DFT results

HSE06@PBE gives OsAl₂ (space group I4/mmm, no. 139) ((110) in-plane biaxial strain of -1%) a calculated minimum direct energy gap of 2.036 eV. PET-OMAD-S+D3(BJ) (machine-learned potential) gives GaAlP₂ (space group P3m1, no. 156) (external pressure of 8 GPa) a cell volume per atom of 18.3 Å^3/atom. DFT (PBEsol) predicts that CuAl (space group P6̄m2, no. 187) has a bulk modulus K of 122 GPa. DFT (PBEsol) gives AlIn2P2As (space group I-4m2) a bulk modulus K of 69 GPa. DFT (PBE) gives Li₃Au (space group Fm3̄m, no. 225) an average DOS within approximately ±0.2 eV of the Fermi level of 0.337 states/eV per atom and a ⟨vF⟩ of 7.122 10⁵ m/s. Experimentally, unstrained Cu (Fm-3m) has a band gap of 0 eV (a metal, no gap). DFT (PBEsol) gives copper (uniaxially strained by +3% along [111], zero transverse strain) a calculated band gap of 0.00 eV. r2SCAN meta-GGA predicts that HfRuTi₂N₄ (space group P4mm, no. 99) (cell parameters taken from HfZrTi₂N₄) has a nearest-neighbor distance averaged over all atoms of 2.112 Å and an average distance from the Ru site to its 6 nearest neighbors of 2.217 Å. DFT (PBEsol) gives KYS2 (space group R-3m) (at 2 GPa) a stiffness matrix element C33 of 88.58 GPa, a stiffness matrix element C44 of 35.55 GPa, a ν (Hill average) of 0.252, a longitudinal sound speed in the polycrystalline material of 5.509 km s⁻¹, a shear sound speed (polycrystalline) of 3.171 km s⁻¹ and a Debye temperature (elastic) of 363.4 K. DFT-LDA gives Al₄P₃As (space group R3m, no. 160) an orientationally averaged effective hole mass (harmonic average) of 0.333 mₑ, a Hill shear modulus of 45.85 GPa, an E_VRH of 116.8 GPa, a stiffness matrix element C11 of 156.3 GPa and a stiffness matrix element C12 of 55.96 GPa. PET-OMAD-S (machine-learned potential) gives LaPd2Ga2 (space group I4/mmm) (remark: doubtful: it relaxed to a cell whose proportions differ from the given one's by over 8%; without LO-TO splitting) an ω_max(Γ) of 202 1/cm. vdW-DF2 gives GaInN₂ (space group R3̄m, no. 166) an E_f of 0.24 eV per atom. r2SCAN meta-GGA gives titanium(II) hydride (space group I4/mmm, no. 139) (cell parameters taken from ZrH₂) an average DOS within approximately ±0.2 eV of the Fermi level of 0.372 states/eV per atom, a ⟨vF⟩ of 2.530 10⁵ m/s, a polarization-averaged intraband plasma energy of 2.673 eV, a ħω_p,ab of 2.627 eV, a c-axis Drude plasma frequency of 2.761 eV and a mean ρ0 × λ over crystal directions of 21.66 10⁻¹⁶ Ω m².